Calculated properties

When monoclinic Pb2SnSTeSe (space group C2) is calculated with PET-OMat-S (machine-learned potential), the highest phonon frequency at q = 0 for the cell used in the calculation is 159.8 cm-1.

When MgMo2S4 (space group Fd-3m) is calculated with GGA-PBEsol (remark: without LO-TO splitting), the highest optical phonon frequency at Γ is 436 cm-1.

We ran GGA-PBEsol on orthorhombic gold copper antimonide AuCuSb2 (space group Amm2) and found that its electrical resistivity at 300 K is 13 μΩ·cm.

When trigonal titanium ruthenium molybdenum nitride TiRu2MoN4 (space group P3m1) is calculated with r²SCAN, the mean atomic volume is 10 Å3/atom.

We ran r2SCAN+D4 on Na3Sr3Zn3Bi2As (space group Imm2) and found that its mean atomic volume is 28 Å3/atom.

When yavapaiite-type BaHfP2O8 (+1.5% uniaxial strain along [001]) is calculated with DD-PBE0+SOC, the theoretical direct band gap is 8.715 eV.

When ZnCN2 (space group I-42d) (-1% uniaxial strain along [110]) is calculated with HSE, the mean atomic volume is 13 Å3/atom. In experiments on unstrained ZnCN2 (I-42d), the volume is 13.16 Å³/atom (293 K, diffraction).

We ran r2SCAN+rVV10 on monoclinic Sn2Ge2STeSe2 (space group Pm) and found that its theoretical band gap is 0.9 eV.

We ran HSE on orthorhombic lead zinc telluride PbZn2Te3 (space group Imm2) (on the lattice of HgZn2Te3) (remark: without LO-TO splitting) and found that its highest optical phonon frequency at Γ is 207 cm-1.

We ran HISS on monoclinic gold aluminum gallium oxide Au3AlGa2O6 (space group C2/m) and found that its effective mass of electrons is 0.53 m₀.

When Ti2Cr (space group Cmcm) (-1% biaxial strain in the (001) plane) is calculated with SOGGA, the mean atomic volume is 14 Å3/atom.

When trigonal intermetallic RhCu4Al3 (space group P3m1) is calculated with HSE, the mean density of states in a window of roughly ±0.2 eV centred on E_F is 0.252 states/eV per atom.

When tetragonal intermetallic HfTiNbSn (space group P4mm) is calculated with GGA-PBEsol, the formation energy from the elements is -0.3 eV per atom.

We ran HSE on InGa4P3As2 (space group I-4m2) and found that its formation energy from the elements is -0.4 eV per atom.

When Ba4SiGeS4Se4 (space group Pm) (-0.75% uniaxial strain along [010]) is calculated with HSE, the theoretical band gap is 3.2 eV.

We ran r²SCAN on cubic intermetallic HfFeCoGa (space group F-43m) (remark: without LO-TO splitting) and found that its highest optical phonon frequency at Γ is 260 cm-1.